DFT results

As measured, GeMg2O4 (spinel, Fd-3m) has an optical gap of 5.1 eV (film, spectroscopic ellipsometry).
Q: What does HISS give for a (001)-oriented surface of orthorhombic GeMg₂O₄ (Fddd) (5.4 Å thick layer)?
A: The theoretical min. direct gap is 5.633 eV.

Q: What does HSE06+D3 give for a nanosheet of rhombohedral HfS₆SnZr (R3) (1L)?
A: The theoretical min. direct gap is 2.087 eV.

Q: What does r²SCAN give for a (110)-oriented surface of monoclinic AlInS₂ (C2/m) (5.1 Å thick layer)?
A: The theoretical min. direct gap is 3.160 eV.

Task: estimate the vdW-DF3-opt1 result for a (110)-oriented surface of monoclinic GeSi₂Sn₂ (C2/m) (8.2 Å layer with hydrogen surface passivation).
Answer: theoretical min. direct gap 1.504 eV

Experimentally, Mo2Se3Te (alloy, P63/mmc) has an optical gap of 1.42 eV (1 layer, photoluminescence peak).
Task: estimate the r²SCAN+rVV10 result for a nanosheet of monoclinic Mo₂Se₃Te (Pm) (1L) (remark: doubtful: the gap is so narrow that the bands may be crossed or inverted).
Answer: theoretical min. direct gap 0.322 eV

Q: What does HSE06 give for a (100)-oriented surface of tetragonal As₄Mg₂SiSn (I4̄) (9.0 Å thick layer)?
A: The theoretical min. direct gap is 1.527 eV.

Task: estimate the HSE06 result for the (010) surface of LuBiO4 (P2/c) (10.8 Å film) (remark: doubtful: the cells may differ in a second way, such as a distortion that only some of them made, so their differences needn't come from the stated change).
Answer: theoretical min. direct gap 2.699 eV

Q: What does PBEsol give for monoclinic O₅Sc₂Sr₂ (C2/m)?
A: The theoretical min. direct gap is 3.813 eV.

Task: estimate the HISS result for Sr2MgSb2 (Cmc21).
Answer: theoretical min. direct gap 1.882 eV and direction-averaged hole mass mh (harmonic mean) 0.476 m_0

Q: What does HSE06 give for a (110)-oriented surface of monoclinic Ba₄Cl₄Si (C2/m) (13.2 Å thick layer)?
A: The theoretical min. direct gap is 1.097 eV.

Task: estimate the HSE12s result for a (110)-oriented surface of cubic O₆Ra₂TaTl (Fm3̄m) (12.0 Å thick layer).
Answer: theoretical min. direct gap 2.150 eV

Q: What does HSE06 give for a (112̄0)-oriented surface of rhombohedral AuBa₂P (R3m) (11.4 Å thick layer)?
A: The theoretical min. direct gap is 1.209 eV.

Q: What does LDA give for a (010)-oriented surface of monoclinic BiScSe₃ (P2₁/m) (7.9 Å thick layer)?
A: The theoretical min. direct gap is 1.318 eV.

Q: What does HISS give for a (101̄0)-oriented surface of hexagonal BaSbTl (P6₃mc) (4.2 Å thick layer)?
A: The theoretical min. direct gap is 1.152 eV.

Task: estimate the HSE06 result for a (112̄0)-oriented surface of hexagonal BaCuSb (P6₃/mmc) (9.1 Å thick layer).
Answer: theoretical min. direct gap 1.292 eV

Q: What does MGGAC give for Ba2Ta2O7 (C2/m)?
A: The theoretical min. direct gap is 5.077 eV.

Task: estimate the PBEsol result for the (11-20) surface of 2H-BaNiO3 (P63/mmc) (11.2 Å film).
Answer: theoretical min. direct gap 0.632 eV

As measured, bulk CaMoO4 (I41/a) has a band gap of 3.87 eV (powder, optical band gap).
Task: estimate the PBEsol result for a (101)-oriented surface of scheelite-type CaMoO₄ (4.7 Å thick layer).
Answer: theoretical min. direct gap 4.400 eV

Q: What does SOGGA give for a (112̄0)-oriented surface of trigonal AsIn₄P₃ (P3m1) (4.2 Å thick layer)?
A: The theoretical min. direct gap is 1.949 eV.

Q: What does HSE06 give for a (100)-oriented surface of tetragonal AuGaMg₂Se₄ (I4̄2m) (14.8 Å thick layer)?
A: The theoretical min. direct gap is 2.172 eV.

Experimentally, bulk CdS (P63mc) has a band gap of 2.42 eV (bulk).
Task: estimate the GW (G₀W₀@r²SCAN) result for a (100)-oriented surface of tetragonal CdS (P4₂/mnm) (10.6 Å thick layer).
Answer: theoretical min. direct gap 3.136 eV

Task: estimate the HSEsol result for RbLiPbCl6 (P312).
Answer: theoretical min. direct gap 3.045 eV

When CdSnO3 (Pnma) is measured, the optical gap is 3.0 eV (at an unstated temperature).
Task: estimate the HSE06 result for CdSnO3 (R3c).
Answer: theoretical min. direct gap 2.499 eV and direction-averaged hole mass mh (harmonic mean) 2.151 m_0

Task: estimate the r²SCAN result for a (010)-oriented surface of orthorhombic BaCl₄Pd (Pbcn) (6.2 Å thick layer).
Answer: theoretical min. direct gap 1.708 eV

In the lab, bulk O7Sr2Ta2 (Cmcm) shows a band gap of 4.5 eV.
Q: What does HSE06 give for a (110)-oriented surface of monoclinic O₇Sr₂Ta₂ (C2/m) (11.2 Å thick layer)?
A: The theoretical min. direct gap is 5.472 eV.

Task: estimate the HSE06 result for tetragonal Ca₃Se₄Sn (P4/mmm).
Answer: theoretical min. direct gap 0.706 eV

Task: estimate the r²SCAN result for a (112̄0)-oriented surface of rhombohedral AgCl₅Na₄ (R3̄m) (4.0 Å thick layer).
Answer: theoretical min. direct gap 3.585 eV

Task: estimate the HSE06 result for orthorhombic O₄SiSr₂ (Fddd).
Answer: theoretical min. direct gap 5.926 eV

Task: estimate the PBEsol result for a (101)-oriented surface of tetragonal PtSe (P4₂/m) (9.6 Å thick layer).
Answer: theoretical min. direct gap 0.356 eV

Q: What does N12 give for a (112̄0)-oriented surface of rhombohedral Mg₂S₄TeZn₃ (R3m) (7.9 Å thick layer)?
A: The theoretical min. direct gap is 2.262 eV.

Task: estimate the HSE06 result for a (001)-oriented surface of monoclinic ClHfSe₂Tl (P2₁/m) (8.5 Å thick layer).
Answer: theoretical min. direct gap 1.993 eV

Q: What does HSE06 give for a (110)-oriented surface of monoclinic Cu₂HfS₃ (C2/m) (3.6 Å thick layer)?
A: The theoretical min. direct gap is 2.289 eV.